Q: What does revPBE+D3(BJ) give for MgCdZn3S5 [R3m] (remark: doubtful: it includes the strain energy of another functional's geometry)?
A: The formation energy from the elements is -1.0 eV/atom.

In experiments on Fe (bcc, Im-3m), the mean surface energy is 2.1 J/m².
Task: estimate the SevenNet-l3i5 (machine-learned potential) result for bcc Fe(110) (film thickness 13.8 Å).
Answer: specific surface energy 1.5 J m⁻²

Task: estimate the PW91 result for MoVGe4(010) [P21/m] (film thickness 6.9 Å).
Answer: average DOS within approximately ±0.2 eV of the Fermi level 0.760 states/eV per atom

Task: estimate the LDA result for TaRb2CsO8 [I-42m].
Answer: formation energy from the elements -1.7 eV/atom

Task: estimate the PBE result for Cs4SnPb3F12 [Im-3m].
Answer: hole conductivity effective mass (directional harmonic mean) 0.296 mₑ

Q: What does r²SCAN give for a slab model of the (010) surface of NiFeB2 (~9 Å thick, indexed on the ordered crystal's axes, outermost Fe replaced by Co)?
A: The E_vac − E_F is 5.2 eV.

Experiment gives WZnO4 (P2/c) a formation enthalpy of -1231 kJ/mol (298 K, Kubaschewski's thermochemical tables).
Q: What does r²SCAN give for monoclinic WZnO4?
A: The formation energy from the elements is -2.1 eV/atom.

Task: estimate the r²SCAN result for Bi substituting for Ge in GeSnO4 [Cmmm] (1 in 4).
Answer: substitution energy 3.2 eV

Q: What does SevenNet-l3i5 (machine-learned potential) give for neutral H at an interstitial site (H_{i}) in phenacite-type Ge3N4 (supercell size: 28 atoms, chemical potential limit: Ge-rich)?
A: The ΔE_f is 0.7 eV.

Task: estimate the LDA result for tetragonal LaC2(110) [I4/mmm] (film thickness 16.8 Å).
Answer: specific surface energy 0.8 J m⁻²

Task: estimate the PBEsol result for BaCd2Sb2 [P-3m1].
Answer: mean atomic volume 31 Å^3/atom

Q: What does MACE-MPA-0 (machine-learned potential) give for InAlO3 [R3c] (remark: without LO-TO splitting)?
A: The maximum zone-center phonon frequency (no LO-TO splitting) is 650 1/cm.